Calculated properties

crystal & symmetry & case & functional & remark & theoretical band gap [eV] & observed \\
\hline
LiAg$_{3}$ & P6$_{3}$/mmc & - & RPBE & - & 0.0 & - \\
SnPb$_{3}$Te$_{4}$ & R3m & - & DFT (LDA) & doubtful: so small a gap may close between the k-points & 0.1 & - \\
B2 MgLi & Pm$\bar{3}$m & - & PBE+D4 & - & 0.0 & - \\
platinic oxide & - & ultrathin sheet, bilayer, 180° twist, O above subsurface O & HSE06@PBE & - & 3.0 & - \\
zinc metasilicate & C2/m & - & HSE06@PBE & - & 4.6 & - \\
1T-hafnium(IV) sulfide & - & - & GW (G₀W₀@PBE) & - & 1.6 & band gap 1.96 eV (1T octahedral layered) \\
CdSc2Se4 & - & sheet, two layers, parallel, Se over a deeper Se & DFT (PBE) & - & 1.3 & - \\
PbCdSeS & R3m & - & hybrid DFT (HSE06) & - & 1.3 & - \\
bcc wolfram & - & - & r2SCAN+D3(BJ)-ATM & - & 0.0 & band gap 0 eV (a metal, no gap) \\
GeSSe & P3m1 & - & PBE+D3(BJ) & - & 0.0 & - \\
CdMgZn$_{2}$Se$_{2}$S$_{2}$ & P$\bar{4}$2m & superlattice period 2 + 2 & vdW-DF & - & 1.7 & - \\
InBN$_{2}$ & P3m1 & - & WC & - & 0.8 & - \\
SnBiSbTe4 & - & sheet & DFT (LDA) & - & 0.7 & - \\
SnSSe & - & ultrathin sheet, bilayer, one layer rotated by 180°, Se directly above S & revPBE+D3 & - & 0.5 & - \\
Ga2SeS & - & sheet, two layers, turned 180°, S over a hollow & HSE06@PBE & - & 2.5 & - \\
tungsten sulfide selenide & P$\bar{6}$m2 & superlattice period 4 + 4 & PBE+D3(BJ) & - & 0.6 & WSeS (P3m1): optical gap 1.89 eV (film, 1 layer, 4 K, reflectance contrast and photoluminescence) \\
WMoSe$_{2}$S$_{2}$ & P$\bar{6}$m2 & superlattice period 4 + 4 & DFT (LDA) & - & 0.4 & WMoSe2S2 (alloy, P63/mmc): optical gap 1.74 eV (nanostructure, UV-Vis absorbance) \\
alpha-zirconium & - & - & PBEsol+SOC & - & 0.0 & band gap 0 eV (a metal, no gap) \\
niobium(IV) sulfide & - & ultrathin sheet, double layer, 180° relative rotation, S facing a hollow of the other layer & rev-vdW-DF2 & - & 0.0 & - \\
tungsten tetraboride & Immm & - & DFT (PBEsol) & - & 0.0 & - \\
1T-titanium(IV) selenide & - & - & r2SCAN+D3(BJ) & - & 0.0 & band gap 0.08 eV (1T, normal (undistorted) phase, single crystal, ARPES) \\
Ga$_{2}$Al$_{2}$As$_{3}$Sb & C2 & - & HSE06@PBE & - & 1.5 & - \\
Bi$_{2}$ScFeO$_{6}$ & R3 & superlattice period 1 + 1 & hybrid DFT (HSE06) & - & 3.3 & - \\
BiSbSe$_{3}$ & - & ultrathin sheet, bilayer, 180° twist, Se above subsurface Se & hybrid DFT (HSE06) & - & 0.9 & - \\
Bi2Te2S & - & sheet, two layers, turned 180°, Te over S & DFT (LDA) & - & 0.6 & - \\
anti-ThCr2Si2-type La$_{2}$BiO$_{2}$ & - & - & DFT (r2SCAN) & - & 0.0 & - \\
TaVCN & P3m1 & - & DFT (PBEsol) & - & 0.0 & - \\
2H-gallium(III) antimonide & - & - & PBEsol+D3(BJ) & doubtful: the gap is so narrow that the bands may be crossed or inverted & 0.1 & GaSb (P63mc): band gap 0.84 eV (nanostructure, monochromated valence EELS onset) \\
zinc blende aluminium nitride & - & - & DFT (PBE) & - & 3.3 & band gap 5.4 eV (zincblende, 298 K) \\
yttrium orthotantalate & I$\bar{4}$m2 & - & HSE06@PBE & - & 4.3 & YTaO4 (phase not stated): optical gap 5.1 eV (absorbance spectrum) \\
Mo$_{2}$Ni$_{2}$Cu$_{2}$AlIr & Pmmm & superlattice period 2 + 2 & DFT (PBE) & - & 0.0 & - \\
AlInB$_{4}$P$_{4}$As$_{2}$ & P$\bar{4}$m2 & superlattice period 1 + 1 & PW91 & - & 0.2 & - \\